ordered AlSb0.25As0.75 in P-43m; PBE; bulk modulus B_0: 62 GPa
Y6Cd2AlGaS14 in P3; PET-MAD-S 1.6 (machine-learned potential); enthalpy of formation: -1.85 eV/atom
RuRh in R-3m, (11-20) surface, 4.0 Å film; PBE; density of states within about 0.2 eV of the Fermi energy: 1.617 states/eV per atom
PbSiC2 in R3m, In substituting for Pb, under -1% of biaxial strain in the (0001) plane (on the ordered crystal's own axes), 1 in 7; PW91 (remark: doubtful: it includes the strain energy of another functional's geometry); ΔE_sub: -0.90 eV
Ta2TiC3(001) in Immm, film thickness 14.0 Å; r2SCAN; WF: 4.00 eV
WMo3STe7 in Pm, neutral Vac_Te center (site 4 of 7), 48 atoms/cell; PBE+D3(BJ); average outward movement of the atoms coordinating the defect site: -0.083 Å; largest displacement of a host atom: 0.193 Å
In3Al3As2Sb4 in P3m1, neutral Vac_Al center (site 2 of 3), 48 atoms/cell; PBEsol (remark: doubtful); total magnetization of the cell: 0.309 μB; maximum atom-resolved spin moment: 0.032 μB
HfSnS4(100) in P21, film thickness 12.4 Å; RPBE (remark: doubtful: it includes the strain energy of another functional's geometry); surface energy σ: 0.20 J/m^2
CuAl7 in P2/m, neutral Cu-on-Al antisite (site 5 of 5), 32-atom cell; PBEsol; average outward movement of the atoms coordinating the defect site: -0.036 Å; largest displacement of a host atom: 0.117 Å
rock salt scandium monobismuthide(110) in Fm-3m, film thickness 8.4 Å; revPBE; density of states within about 0.2 eV of the Fermi energy: 0.388 states/eV per atom
copper chromium disulfide (CuCrS2) in R3m, neutral Vac_S center (6-fold site), 28 atoms/cell; PBEsol; total magnetization of the cell: 21 μB; maximum atom-resolved spin moment: 2.868 μB
aluminium monoselenide (AlSe) in C2/m, 2D form, 4L; PBE0@PBE; valence band maximum below the vacuum level: 5.64 eV
rock salt lead monotelluride, neutral Vac_Pb center, 32 atoms/cell; LDA (remark: doubtful); total magnetization of the cell: 0.446 μB; maximum atom-resolved spin moment: 0.030 μB
FeNiB2 in P21/m; PET-OMat-S (machine-learned potential); volume: 7.9 A^3/atom
aluminium antimonide (AlSb), (100)-oriented slab, ~14 Å thick, outermost Sb replaced by P; PBE; mean nearest-neighbour distance: 2.648 Å; thickness d from the bottommost to the topmost atom: 9.801 Å; distance from a substituted site to the nearest host atom in the film: 2.492 Å
aluminium (Al), (111) surface, film thickness 18.7 Å; LDA; WF: 4.24 eV; vs expt.: work function = 4.3 eV (single crystal, (111) face)
PdNiGeSi(010) in P21/m, film thickness 6.9 Å; PBE; density of states within about 0.2 eV of the Fermi energy: 0.479 states/eV per atom
magnesium monoxide (MgO), (001) surface, film thickness 4.2 Å; r2SCAN; E_vac − E_CBM: 1.47 eV; vs expt.: MgO (Fm-3m): electron affinity = 0.85 eV
NbMoN2 in Pmm2, C_N center (next to 2 Mo and 4 Nb), 25% C substitution; r2SCAN+D3(BJ)-ATM; density of states within about 0.4 eV of the Fermi energy: 0.232 states/eV per atom
In2GaP3(100) in I-4m2, film thickness 8.2 Å; PBE; mean nearest-neighbour distance: 2.466 Å; film thickness (nucleus to nucleus): 6.714 Å; minimum interatomic distance: 2.360 Å
B2 RuTi in Pm-3m, (110) surface, 6.5 Å film; PBEsol; WF: 4.67 eV
orthorhombic perovskite strontium hafnium oxide(100) in Pnma, film thickness 11.5 Å; PBEsol; E_vac − E_CBM: 2.16 eV
SrIn2P2 in P63/mmc; PET-MAD-S 1.6+D3(BJ) (machine-learned potential); volume: 26.0 A^3/atom; vs expt.: volume = 25.86 Å³/atom (90 K, diffraction)
CdGeBr2Cl4, 2D form; PBE (remark: doubtful: it includes the strain energy of another functional's geometry); mixing enthalpy ΔH_mix with respect to CdGeBr6 and CdGeCl6 in the same 2D structure: 1.403 meV/atom
WMo2Si6(001) in C222, film thickness 6.6 Å; r2SCAN; WF: 4.23 eV
ordered Ge0.5Si0.5O2 in Pc; PBEsol; enthalpy of formation: -2.24 eV/atom
HfZr5N6 in P-1, Sc_Zr center (site 2 of 3), substitution level 1/10; PET-MAD-S 1.6 (machine-learned potential); ΔE_sub: -0.82 eV
iridium (Ir), neutral Vac_Ir center, 27 atoms/cell; PBEsol; average outward movement of the atoms coordinating the defect site: -0.029 Å; largest displacement of a host atom: 0.029 Å
WTiO4(001) in P21/c, film thickness 9.9 Å; PBEsol+U; E_vac − E_CBM: 4.67 eV
ZrMo2 in I41/amd, Sc_Zr center, doped with 25% scandium and biaxially strained by -0.8% in the (001) plane; PBEsol; density of states within about 0.4 eV of the Fermi energy: 0.694 states/eV per atom
Cd2TeSe in P-4m2; PBEsol; volume: 31.1 A^3/atom
magnesium tin nitride (MgSnN2) in R3m, neutral Mg_Sn center, 28-atom cell, μ_i = μ_i(pure element); MS2; defect formation energy: 0.47 eV